Simulation summary

SrOsFeO₆ (No. 162) by DFT (PBEsol) (remark: not the ground state) => volume 13.2 Å³/atom
TaNb2WSe8 (Imm2) by r2SCAN+rVV10 => volume 21.7 Å³/atom
Zr₄PtIn₃ (No. 123) by r2SCAN meta-GGA => volume 21.0 Å³/atom
Ga2RuIr (Fm-3m) by HSE06 hybrid DFT => volume 13.5 Å³/atom
LaRhNiSnSb (No. 129), biaxial ε∥ = -1%, (100) plane by BEEF-vdW => volume 21.0 Å³/atom
MgCdSe2 (Amm2) by HSE06 hybrid DFT => volume 29.2 Å³/atom
Cs2AlGaC4O12 (P-1) by DFT (PBEsol) => volume 13.3 Å³/atom
potassium hexaboride (No. 221) by DFT-LDA => volume 10.3 Å³/atom
Pd₃Ag₂ (No. 123), biaxial ε∥ = +1%, (001) plane by HSEsol => volume 15.4 Å³/atom
Ba₂CaTaO₆ (No. 12), biaxial ε∥ = -1%, (001) plane by r2SCAN meta-GGA => volume 15.3 Å³/atom
silver (No. 166) by rev-vdW-DF2 => volume 17.5 Å³/atom; vs experiment: Ag (Fm-3m): volume = 17.05 Å³/atom (293 K, diffraction)
LuAgCuAl (No. 216) by HSE06 hybrid DFT => volume 17.8 Å³/atom
C₄H₅I₃O₃ (No. 2), pressure: 6 GPa by r2SCAN+D3(BJ)-ATM+SOC => volume 12.5 Å³/atom
H₈TiN₂F₆ (No. 164) by rev-vdW-DF2 => volume 8.3 Å³/atom; vs experiment: volume = 8.39 Å³/atom (diffraction)
ordered Ti₀.₅Zr₀.₅O₂ (No. 12), +1.5% [001] uniaxial strain by DFT (PBEsol) => volume 13.3 Å³/atom
Ga2TeSe (Ima2), -1.5% biaxial strain in the (001) plane by rMS-RPBEl => volume 26.2 Å³/atom
Ti3MoC3N (R3m), -1.5% biaxial strain in the (10-10) plane by r2SCAN meta-GGA => volume 9.8 Å³/atom
Hf₄VCN₄ (No. 107) by MS0 (remark: doubtful: the cell isn't fully relaxed) => volume 11.3 Å³/atom
MgBe2S3 (Cc) by HSE06 hybrid DFT => volume 16.7 Å³/atom
C₆H₄Br₂S (No. 14), pressure: 1 GPa by PET-MAD-S 1.6+D3(BJ) (machine-learned potential) => volume 13.1 Å³/atom; vs experiment: C6H4Br2S (P21/c) at ambient pressure: volume = 14.62 Å³/atom (173 K, diffraction)
CoPdAu₂Sn₄ (No. 12), biaxial ε∥ = -1.6%, (100) plane by SevenNet-l3i5 (machine-learned potential) => volume 20.8 Å³/atom
Hg3ZnS2Se2 (P3m1), +0.5% uniaxial strain along [1-100] by DFT-LDA => volume 24.8 Å³/atom
Fe₂Pd₃Ni₃ (No. 47), biaxial ε∥ = -3%, (001) plane by MACE-MPA-0 (machine-learned potential) => volume 12.7 Å³/atom
SrGe₂Te₃ (No. 164) by HSE06 hybrid DFT => volume 30.2 Å³/atom
Ta₄IrCu₃ (No. 47) by DFT (PBEsol) => volume 14.8 Å³/atom
Pd₅Ag₂Te (No. 107) by PET-OMat-S (machine-learned potential) => volume 16.9 Å³/atom
Y₂ZnSnO₆ (No. 12), pressure: 7.5 GPa by PET-OMat-S (machine-learned potential) => volume 12.2 Å³/atom
PuRhAl (No. 189) by HSE06 hybrid DFT (remark: not the ground state; doubtful: it relaxed to a cell whose proportions differ from the given one's by over 8%) => volume 19.7 Å³/atom
D019 Fe₃Ga, parallel (FM) spin order by DFT (PBEsol) => volume 11.5 Å³/atom; vs experiment: Fe3Ga (Pm-3m): volume = 12.45 Å³/atom (diffraction)
U4Te3O4 (I4/mmm), +4.5% uniaxial strain along [001] by DFT (PBEsol) => volume 19.3 Å³/atom
TaVSi₆C₈ (No. 6) by MACE-MPA-0 (machine-learned potential) => volume 11.1 Å³/atom
Rb₃NiH₆ (No. 225) by DFT-LDA => volume 14.8 Å³/atom